Computed values

Q: What does DFT-PBEsol give for a Br-on-Te substitution in K2RbTeH (#123) (substitution level 1/8)?
A: The computed widest band gap in the vicinity of the Fermi level is 2.168 eV and the computed energy of the lowest unoccupied state relative to the highest occupied state is 0.235 eV.

Q: What does HSE03 give for a neutral P-on-Al antisite defect in AlIn3P3As (#25) (periodic cell with 32 atoms)?
A: The computed widest band gap in the vicinity of the Fermi level is 0.522 eV and the computed energy of the lowest unoccupied state relative to the highest occupied state is 0.522 eV.

Q: What does DFT-HSE06 give for a neutral Zn-on-Te antisite defect (site 3 of 3) in ordered Cd0.6Zn0.4Te (#119) (periodic cell with 30 atoms)?
A: The computed widest band gap in the vicinity of the Fermi level is 0.790 eV and the computed energy of the lowest unoccupied state relative to the highest occupied state is 0.790 eV.
In experiments on Cd0.6Zn0.4Te (alloy, F-43m), the band gap is 1.84 eV (film, 4.5 K, exciton photoluminescence plus binding energy).

Task: estimate the DFT-HSE06 result for a Ti-on-Y substitution in yttrium orthoaluminate (#167) (substitution level 1/8) (remark: doubtful).
Answer: computed widest band gap in the vicinity of the Fermi level 3.050 eV

Task: estimate the HSE12s result for a neutral O vacancy (site 1 of 2) in ZrPbSc2O6 (#146) (periodic cell with 30 atoms).
Answer: computed widest band gap in the vicinity of the Fermi level 2.131 eV and computed energy of the lowest unoccupied state relative to the highest occupied state 1.628 eV

Task: estimate the RS-DDH result for an Y-on-In substitution in indium sulfide (#167) (6.25% Y doping).
Answer: computed widest band gap in the vicinity of the Fermi level 1.622 eV and computed energy of the lowest unoccupied state relative to the highest occupied state 1.622 eV
When undoped In2S3 (beta, tetragonal, I41/amd) is measured, the band gap is 2.0 eV (single crystal, optical absorption).

Q: What does r2SCAN+rVV10 give for FeVF6 (#148)?
A: The computed widest band gap in the vicinity of the Fermi level is 1.906 eV and the computed energy of the lowest unoccupied state relative to the highest occupied state is 0.316 eV.

Q: What does DFT-HSE06 give for Hf substituting for Sn in cubic BaSnO3 (Pm-3m) (1 in 8)?
A: The computed widest band gap in the vicinity of the Fermi level is 3.262 eV and the computed energy of the lowest unoccupied state relative to the highest occupied state is 3.262 eV.
As measured, BaSnO3 (cubic perovskite, Pm-3m) has a band gap of 2.99 eV (single crystal, 298 K, indirect, melt-grown, undoped, optical absorption).

Task: estimate the HSEsol result for a sheet of In8Te2Se3S3.
Answer: computed widest band gap in the vicinity of the Fermi level 1.891 eV and computed energy of the lowest unoccupied state relative to the highest occupied state 1.891 eV

Task: estimate the DFT-HSE06 result for Ca substituting for Na in NaLaOsH6 (F-43m) (1 in 8).
Answer: computed widest band gap in the vicinity of the Fermi level 3.562 eV and computed energy of the lowest unoccupied state relative to the highest occupied state 0.000 eV

Q: What does rev-vdW-DF2 give for Br substituting for I in SbSeI (P21/c) (1 in 12)?
A: The computed widest band gap in the vicinity of the Fermi level is 1.234 eV and the computed energy of the lowest unoccupied state relative to the highest occupied state is 1.234 eV.
Experimentally, undoped SbSeI (Pnma) has a band gap of 1.7 eV (powder, diffuse reflectance).

Q: What does M06-SX give for a Nb-on-Cd substitution in cadmium telluride (12.5% Nb doping) (remark: doubtful)?
A: The computed widest band gap in the vicinity of the Fermi level is 0.749 eV.
As measured, undoped CdTe (F-43m) has a band gap of 1.47 eV (300 K).